DFT results

We ran PET-OMAD-S (machine-learned potential) on ScInN₂ (scandium indium nitride) (space group P4/mmm) (remark: without LO-TO splitting) and found that its highest-frequency Γ mode without LO–TO splitting is 521 cm⁻¹. We ran PBE+U on Cd₂CrO₄ (cadmium chromium oxide) (space group Pbam) and found that its mean atomic volume is 12.1 Å³ per atom. When δ-TiH2 (space group Fm-3m) (-2.25% biaxial strain in the (110) plane) is calculated with WC (remark: doubtful), the Fermi velocity averaged over the Fermi surface is 2.042 10⁵ m/s. When MgAl₃ intermetallic (space group Cmmm) (+3% biaxial (001) strain at constant perpendicular cell length) is calculated with MACE-MPA-0 (machine-learned potential) (remark: without LO-TO splitting), the highest-frequency Γ mode without LO–TO splitting is 252 cm⁻¹. When LaMnSi2 (space group Cmcm) (-3% biaxial strain in the (100) plane) is calculated with PBEsol, the net magnetic moment μ is 0.43 μB per atom. Measurements on unstrained LaMnSi2 (Cmcm) find a saturation moment per atom of 0.45 μB (powder, 4.2 K, magnetisation extrapolated to infinite field). We ran PET-OMat-S (machine-learned potential) on ScLiC2 (space group P4/nmm) (remark: without LO-TO splitting) and found that its highest-frequency Γ mode without LO–TO splitting is 1456 cm⁻¹. We ran HSE06@PBE on Ga2 Se1 Te1 (space group R3m) ((0001) biaxial strain, ε = -2.25%) and found that its computed smallest direct gap is 1.363 eV. Experimentally, GaTe0.5Se0.5 (alloy, monoclinic, C2/m) has a band gap of 1.8 eV (nanostructure, photoluminescence). When LiCa₂Fe₂ intermetallic (space group C2/c) is calculated with PBE, the formation energy per atom is 0.36 eV per atom. When K2 Nb1 O6 Sb1 (space group P4/mmm) ((001) biaxial strain, ε = -2.4%) is calculated with PW91, the energy difference ΔE with respect to the unstrained lattice is 20.93 meV per atom and the average in-plane stress (σ_xx + σ_yy)/2 (tensile > 0) is -11.07 GPa. We ran HSE06@PBE on InAlO3 (space group R32) and found that its computed band gap is 3.89 eV. We ran MACE-MPA-0 (machine-learned potential) on Ir2Cu3Al3 (space group P-6m2) and found that its softest optical mode frequency at q = 0 (negative if unstable) is -37.14 cm⁻¹. When BaMnPd₂ intermetallic (space group P4/mmm) is calculated with LDA, the electronic DOS in a window of about ±0.2 eV centered on the Fermi energy is 0.523 states/eV per atom, the Fermi velocity averaged over the Fermi surface is 4.308 10⁵ m/s, the spin polarization around the Fermi energy is 5.85 % and the maximum atom-resolved spin moment is 3.905 Bohr magnetons. We ran MACE-MPA-0+D3(BJ) (machine-learned potential) on Sc₂BiAlO₆ (scandium bismuth aluminum oxide) (space group P6̄m2) and found that its formation energy per atom is -2.77 eV per atom. When NbMoO₅ (niobium molybdenum oxide) (space group Amm2) (at 6 gigapascals) is calculated with PBE, the lattice constant a is 3.791 Å, the lattice parameter b is 3.826 Å, the c is 12.87 Å, the mass per unit volume is 4.785 g/cm³, the average nearest-neighbour interatomic distance is 1.893 Å and the minimum first-shell distance around O is 1.813 Å. We ran PBE on O8 Si3 Zr1 (space group C2/m) and found that its mean atomic volume is 9.2 Å³ per atom. We ran rev-vdW-DF2 on AlBN2 (space group Amm2) (at 2 GPa) and found that its lattice constant a is 5.357 Å, its lattice parameter b is 2.782 Å, its c is 15.09 Å, its mass per unit volume is 2.917 g/cm³, its average nearest-neighbour interatomic distance is 1.573 Å and its minimum first-shell distance around N is 1.427 Å.